Computed values

PBEsol run on monoclinic TiPtSi2(010) (space group P21/m), d_slab = 7.4 Å finished: work function = 4.5 eV
LDA run on monoclinic HfSnSe3Te (space group Cm), free-standing 2D crystal, 2-layer-thick film (remark: doubtful) finished: work function = 5.7 eV
PBE run on orthorhombic Hf2CN(010) (space group Pmmn), d_slab = 6.9 Å finished: work function = 2.8 eV
PBEsol run on tetragonal LaIrSi3(100) (space group I4mm), d_slab = 4.3 Å finished: work function = 4.2 eV
LDA run on Al2CS (space group R3m), (11-20) surface, 5.2 Å film finished: work function = 4.6 eV
PBE+D3(BJ) run on MoReSe4 (space group Cm), sheet, 1 layer finished: work function = 4.3 eV
PBE run on NbCo2SbS2 (space group Pmn21), (100) surface, 7.2 Å film finished: work function = 4.5 eV
PBEsol run on BaHgPb (space group C2/m), (001) surface, 12.2 Å film finished: work function = 2.8 eV
PBEsol run on tetragonal HfZrNbN3(110) (space group I4mm), d_slab = 4.5 Å finished: work function = 2.9 eV
PBEsol run on γ-molybdenum monocarbide(11-20) (space group P-6m2), d_slab = 8.7 Å finished: work function = 4.3 eV; vs measured: MoC (phase not stated): work function = 3.8 eV
PBE+D3(BJ) run on monoclinic molybdenum ditelluride, free-standing 2D crystal, 2-layer-thick film finished: work function = 4.4 eV; vs measured: MoTe2 (1T' (monoclinic), P21/m): work function = 4.5 eV (film, UPS)
PBE run on orthorhombic copper germanium selenide(100), d_slab = 8.0 Å (remark: doubtful) finished: work function = 5.0 eV
LDA run on Ru, (001) film, about 10 Å thick, with Cu for the outermost Ru finished: work function = 4.7 eV
PBEsol run on Si4C3Ge (space group Cm), (010) surface, 4.8 Å film finished: work function = 5.0 eV
PBEsol run on PtPdSi (space group C2/m), (100) surface, 13.1 Å film finished: work function = 4.8 eV
r2SCAN+rVV10 run on L10 NiFe(101) (space group P4/mmm), d_slab = 8.2 Å finished: work function = 5.0 eV
LDA run on graphite (carbon) (space group P63/mmc), free-standing 2D crystal, 5-layer-thick film finished: work function = 4.5 eV; vs measured: C (graphene, P63/mmc): work function = 4.6 eV (monolayer)
r2SCAN run on tetragonal CeNi2GaAs(100) (space group I4mm), d_slab = 6.1 Å finished: work function = 3.9 eV
LDA run on hexagonal nickel selenide(10-10) (space group P63/mmc), d_slab = 12.7 Å finished: work function = 5.2 eV
r2SCAN run on ZrTiC2 (space group Pmmn), (010) surface, 4.5 Å film (remark: doubtful) finished: work function = 3.2 eV
PBE run on ordered Ta0.5Nb0.5, (010) slab, thickness ≈ 14 Å, indexed as {110} in the underlying cubic cell, Hf substituted for the outermost Nb finished: work function = 4.6 eV
PBE+D3(BJ) run on HfSnSe2Te2 (space group Pm), sheet, 2 layers (remark: doubtful) finished: work function = 5.0 eV
PBEsol run on tetragonal W4Ag(110) (space group I4/mmm), d_slab = 9.1 Å finished: work function = 5.0 eV
PBE run on orthorhombic ordered Ga0.6Al0.4Sb(100) (space group Imm2), d_slab = 6.5 Å (remark: doubtful) finished: work function = 4.5 eV